Y2TiN3 (Cmmm) by r²SCAN -> formation energy -1.76 eV/atom
rhombohedral Hg4Mg2Te7Zn (R3m, #160) by PET-MAD-S 1.6 (machine-learned potential) -> shear modulus (Hill average) 12.40 GPa, Young's modulus (Hill average) 33.62 GPa, elastic constant C11 59.42 GPa, elastic constant C12 29.90 GPa, elastic constant C13 26.25 GPa, elastic constant C33 66.70 GPa
monoclinic MoSe4Sn (C2/m, #12) by r2SCAN+rVV10 -> density of states within about 0.2 eV of the Fermi level 0.544 states/eV per atom
cubic Laves phase Be2Ta by r²SCAN -> calculated band gap 0.00 eV
Cd2SnGeP2As2 (C2) by WC (remark: doubtful: it includes the strain energy of another functional's geometry) -> formation energy -0.07 eV/atom
orthorhombic O6Pb2SnZr (Pmm2, #25) by SevenNet-l3i5 (machine-learned potential) -> volume 14.8 Å³/atom
rhombohedral PrRbS2 (R-3m, #166) by GGA-PBEsol -> lattice constant a 4.149 Å, lattice constant c 22.67 Å, density 4.281 g/cm³, mean distance to the nearest neighbour 2.942 Å; vs lab value: a = 4.222, c = 22.87 Å (α-NaFeO2 type, X-ray diffraction)
cubic HfOS (P213, #198), +3% uniaxial strain along [001] by r²SCAN -> static dielectric constant 15.7
rhombohedral Cl3Ge (R-3, #148), at 2 GPa by rev-vdW-DF2 -> median energy of the optical transitions 7.992 eV
Ni3Sn (P63/mmc), at 4 GPa by HSE -> calculated band gap 0.00 eV; vs lab value: Ni3Sn (P63/mmc) at ambient pressure: band gap 0 eV (a metal, no gap)
monoclinic C2H6N4Se2 (P21/c, #14), at 3 GPa by HSE06+D3 -> calculated band gap 1.92 eV
rhombohedral Br6In2KSc (R3, #146) by GGA-PBEsol -> calculated smallest direct gap 2.266 eV
monoclinic Ba3Bi4Sc2 (C2/m, #12), -0.75% biaxial strain in the (100) plane by r²SCAN -> longest distance from Sc to its first shell of neighbours 3.005 Å, strain normal to the (100) plane 0.602 %
AgSn2InTe4 (Imma), Imma order with 62% unlike pairs by GGA-PBEsol -> calculated band gap 0.00 eV
tetragonal GaHf2O6Rb (P4/mmm, #123) by HSE06@PBE -> calculated band gap 3.32 eV
tetragonal BaCeCo2O6 (P4/mmm, #123) by optB86b-vdW+SOC (remark: doubtful) -> net magnetic moment 0.17 μB/atom
rhombohedral CSe2 (R-3c, #167), at 1 GPa by GW (G0W0@r2SCAN) -> calculated smallest direct gap 4.099 eV
cubic PbSnV6 (Pm-3, #200), on the lattice of V6AlSn by HISS -> calculated band gap 0.00 eV
PbLaFeSnO6 (Pc) by MS0 (remark: not the ground state) -> largest spin moment on one atom 4.138 μB
orthorhombic CuNb4Rh (Cmmm, #65) by GGA-PBEsol -> density of states within about 0.2 eV of the Fermi level 1.003 states/eV per atom
cubic CoNbRuTi (F-43m, #216) by r²SCAN (remark: not the ground state) -> density of states within about 0.2 eV of the Fermi level 0.496 states/eV per atom, mean Fermi velocity 3.645 10⁵ m/s, spin polarisation near the Fermi level 35.71 %, shear modulus (Hill average) 78.83 GPa, Young's modulus (Hill average) 209.9 GPa, elastic constant C11 300.0 GPa
L12 Pt3Ti by r²SCAN -> volume 15.1 Å³/atom; vs lab value: volume 14.80 Å³/atom (diffraction)
hexagonal Fe3GeTe2 (P63/mmc, #194) by LDA -> density of states within about 0.4 eV of the Fermi level 0.670 states/eV per atom, spin polarisation near the Fermi level -9.46 %, largest spin moment on one atom 2.661 μB; vs lab value: ordered moment 1.625 μB (for Fe, saturation moment per Fe at 0 K)
monoclinic Se4YZr2 (P2/m, #10) by r²SCAN -> density 5.667 g/cm³, mean distance to the nearest neighbour 2.745 Å, lattice constant a 6.497 Å, lattice constant b 3.816 Å, lattice constant c 6.943 Å, β of the conventional cell 91.29 °
hexagonal ErV2 (P6/mmm, #191) by HSE -> net magnetic moment 0.99 μB/atom
rhombohedral Ag3Mn3S8V (R-3m, #166), +1.5% biaxial strain in the (0001) plane by r²SCAN -> density of states within about 0.4 eV of the Fermi level 0.326 states/eV per atom, spin polarisation near the Fermi level 98.42 %, largest spin moment on one atom 3.735 μB
monoclinic C6H7N3O3 (P21/c, #14), -0.8% biaxial strain in the (001) plane by r2SCAN+D3(BJ) -> energy relative to the unstrained cell 0.134 meV/atom, mean in-plane stress, positive in tension -0.298 GPa
B2 AlCo (Pm-3m, #221) by PET-OMat-S (machine-learned potential) -> energy relative to the P213 structure -188.7 meV/atom
stannite CdCu2Se4Sn (I-42m, #121), -3% uniaxial strain along [100] by r²SCAN -> energy relative to the unstrained cell 2.423 meV/atom, uniaxial stress, positive in tension -1.009 GPa
rhombohedral ordered HgSe0.75Te0.25 (R3m, #160), -2% biaxial strain in the (0001) plane by GGA-PBEsol -> energy relative to the unstrained cell 6.110 meV/atom, mean in-plane stress, positive in tension -1.609 GPa
rhombohedral Te2V (R3m, #160), at 1.5 GPa by rev-vdW-DF2 -> calculated band gap 0.00 eV
orthorhombic HfMo2Si4Zr3 (Amm2, #38), +2% biaxial strain in the (001) plane, other dimensions held by r2SCAN+SOC -> density of states within about 0.2 eV of the Fermi level 0.342 states/eV per atom